{"formula": "Heusler Cu2MnIn", "xc": "revPBE", "net magnetic moment μ [μB per atom]": 0.96, "experimental value": "saturation moment per atom = 1 μB (moment per Mn)"}
{"formula": "CdSb", "sg": "Pbca, orthorhombic", "xc": "HSE06", "bulk modulus B0 [GPa]": 45}
{"formula": "KAg2SbS4", "sg": "I-42m, tetragonal", "xc": "r2SCANh", "formation energy per atom [eV atom⁻¹]": -0.52}
{"formula": "L21 Ni2TaAl", "xc": "revPBE+D3", "formation energy per atom [eV atom⁻¹]": -0.49}